Simulation summary

Task: estimate the MACE-MPA-0 (machine-learned potential) result for Pb4MgS4Se (space group R-3m).
Answer: average volume per atom 25.9 Å³ per atom

Task: estimate the HISS result for orthorhombic GdScO₃ (-3% uniaxial strain along [001]).
Answer: average volume per atom 12.3 Å³ per atom
When unstrained GdScO3 (Pnma) is measured, the volume is 12.47 Å³/atom (diffraction).

Task: estimate the MACE-MPA-0 (machine-learned potential) result for Mn3Si (space group Fm-3m).
Answer: average volume per atom 10.9 Å³ per atom
In experiments on it, the volume is 11.67 Å³/atom (diffraction).

Task: estimate the PBEsol result for C1 N1 V1 W1 (space group P3m1) (+0.8% uniaxial strain along [11-20]).
Answer: average volume per atom 9.5 Å³ per atom

Task: estimate the r2SCAN+rVV10 result for Rh1 Ta5 (space group P4/mmm).
Answer: average volume per atom 17.1 Å³ per atom

Task: estimate the PBEsol result for In1 Pd2 Zn1 (space group P4/mmm).
Answer: average volume per atom 15.5 Å³ per atom

Task: estimate the PET-MAD-S 1.6 (machine-learned potential) result for Al1 Ga1 In2 Se4 (space group P1) (+0.8% biaxial strain in the (001) plane).
Answer: average volume per atom 28.2 Å³ per atom

Q: What does SevenNet-l3i5 (machine-learned potential) give for As2 Ga3 N1 (space group P3m1) (at 6 GPa)?
A: The average volume per atom is 18.0 Å³ per atom.

Task: estimate the PBEsol result for Ba5 Ca3 Cd2 (space group P1).
Answer: average volume per atom 43.1 Å³ per atom

Task: estimate the PET-MAD-S 1.6 (machine-learned potential) result for Cd1 F8 Mg3 (space group Immm).
Answer: average volume per atom 11.9 Å³ per atom

Task: estimate the r2SCAN result for In1 La1 (space group Imma).
Answer: average volume per atom 30.3 Å³ per atom

Q: What does PET-OMat-S (machine-learned potential) give for Mg2SeTe (space group P4/mmm)?
A: The average volume per atom is 23.9 Å³ per atom.

Task: estimate the HSE06 result for C1 Mg1 Y3 (space group Pm3̄m).
Answer: average volume per atom 24.9 Å³ per atom

Task: estimate the r2SCAN result for Mg3 Ru1 Zr2 (space group P4/mmm).
Answer: average volume per atom 20.7 Å³ per atom

Task: estimate the TM result for Mo2 Nb1 (space group Cmcm) (at 4 GPa).
Answer: average volume per atom 16.0 Å³ per atom

Q: What does PBEsol give for As4 Ge2 Hg1 Mg1 (space group I4̄) (+1.2% uniaxial strain along [001])?
A: The average volume per atom is 24.9 Å³ per atom.

Task: estimate the PBEsol result for 1T-PdSe2 (space group P-3m1) (+1% uniaxial strain along [0001]).
Answer: average volume per atom 19.3 Å³ per atom
When unstrained PdSe2 (Pbca) is measured, the volume is 21.20 Å³/atom (diffraction).

Task: estimate the r2SCAN+D3(BJ)-ATM result for Ga3AlP2As2 (space group R3m) (+3% biaxial strain in the (11-20) plane).
Answer: average volume per atom 22.3 Å³ per atom

Task: estimate the PBEsol result for CeTeH (space group P63/mmc).
Answer: average volume per atom 20.4 Å³ per atom

Q: What does HISS give for Sr2NbO4 (space group I4/mmm) (at 5 GPa)?
A: The average volume per atom is 13.9 Å³ per atom.

Task: estimate the LDA result for Ca1 Ga1 Ge1 Pd1 (space group R3m).
Answer: average volume per atom 19.8 Å³ per atom

Task: estimate the HISS result for Fe3Pt6Mn2Ni (space group C2/m) (remark: not the ground state; doubtful: the cell isn't fully relaxed).
Answer: average volume per atom 14.7 Å³ per atom

Q: What does PET-OMAD-S+D3(BJ) (machine-learned potential) give for Cd1 Mg4 O5 (space group I4̄m2)?
A: The average volume per atom is 12.5 Å³ per atom.

Q: What does PBEsol give for InAl4As3Bi2 (space group Imm2)?
A: The average volume per atom is 27.3 Å³ per atom.